First-principles data

r²SCAN+rVV10 gives ZrTaSn2S8 (zirconium tantalum tin sulfide) (space group P2/m, No. 10) (biaxially strained by +2.4% in the (100) plane) a calculated band gap of 0.0 eV.
HSE06+D3(BJ) predicts that NbVSe4 (niobium vanadium selenide) (space group Pm, No. 6) has a calculated band gap of 0.4 eV.
HSE gives Ti3Sn intermetallic (space group Pm-3m, No. 221) (biaxially strained by +1.6% in the (001) plane) a calculated band gap of 0.0 eV.
DFT-LDA predicts that Li2O (lithium oxide) (space group P42/mnm, No. 136) has a calculated band gap of 3.4 eV. In the lab, Li2O (Fm-3m) shows a band gap of 8.0 eV.
evGW@r²SCAN predicts that Cr2Se2ClI (space group Pmm2, No. 25) has a calculated band gap of 1.9 eV.
HISS gives MnFe3B4 (manganese iron boride) (space group C2/c, No. 15) a calculated band gap of 0.0 eV.
optB88-vdW predicts that CuSnO2 (copper tin oxide) (space group C2/m, No. 12) (remark: doubtful: the run may have ended in a false, metastable or unconverged electronic or spin state) has a calculated band gap of 0.0 eV.
sX-LDA predicts that Ru (ruthenium) ((0001)-plane biaxial strain: +1.6%, cell clamped out of plane) has a calculated band gap of 0.0 eV. In experiments on unstrained Ru (P63/mmc), the band gap is 0 eV (a metal, no gap).
r²SCAN gives IrCo4Ni2 (space group R3m) (-3% biaxial strain in the (0001) plane, other dimensions held) a calculated band gap of 0.0 eV.
HSE gives Cd4Pb2Se3Te3 (space group Cm, No. 8) (4.5 GPa) a calculated band gap of 1.1 eV.
HSE predicts that SnLi2GeS4 (space group Cm, No. 8) ((100)-plane biaxial strain: -1.5%, cell clamped out of plane) has a calculated band gap of 2.7 eV.
r²SCAN predicts that Ti2W10Al3Cu intermetallic (space group Fmm2, No. 42) (biaxially strained by +4.5% in the (001) plane) has a calculated band gap of 0.0 eV.